DFT results

Q: What does GGA-PBEsol give for Cu2As (space group P4/nmm)?
A: The V/N is 13.7 Å³/atom.
In experiments on it, the volume is 14.21 Å³/atom (diffraction).